YAl3N4 [R-3m, rhombohedral] | GGA-PBEsol (remark: without LO-TO splitting) | highest zone-center phonon frequency 742 cm⁻¹
t-tellurium, -0.8% biaxial strain parallel to (0001) | PET-OMat-S+D3(BJ) (machine-learned potential) (remark: without LO-TO splitting) | highest zone-center phonon frequency 134 cm⁻¹ [expt.: unstrained Te (crystalline tellurium, P3121): highest zone-centre phonon = 142 cm⁻¹ (Raman scattering)]
GaSbO4 (gallium antimonate) [P3121, trigonal] | MACE-MPA-0 (machine-learned potential) (remark: without LO-TO splitting) | highest zone-center phonon frequency 793 cm⁻¹
Au2ClI [P4mm, tetragonal] | rev-vdW-DF2 (remark: without LO-TO splitting) | highest zone-center phonon frequency 181 cm⁻¹
ScGaN2 [R-3m], on the lattice of ScInN2 | GGA-PBEsol (remark: without LO-TO splitting) | highest zone-center phonon frequency 526 cm⁻¹
Li2O [Fm-3m], +2.4% biaxial strain in the (110) plane | PBE+D3 (remark: without LO-TO splitting) | highest zone-center phonon frequency 557 cm⁻¹ [expt.: unstrained Li2O (antifluorite, Fm-3m): highest zone-centre phonon = 520 cm⁻¹ (powder, Raman spectroscopy)]
Cd2SnCuO4 [Pmm2] | MACE-MPA-0 (machine-learned potential) (remark: without LO-TO splitting) | highest zone-center phonon frequency 449 cm⁻¹
cubic tungstic oxide, [110] axis strained uniaxially by -0.5% | GGA-PBEsol (remark: without LO-TO splitting) | highest zone-center phonon frequency 572 cm⁻¹